Fe$_{2}$MnSi (space group No. 225) was studied in GGA-PBE, where its V/N equals 10.9 A^3/atom. In the lab, it shows a volume of 10.92 Å³/atom (diffraction).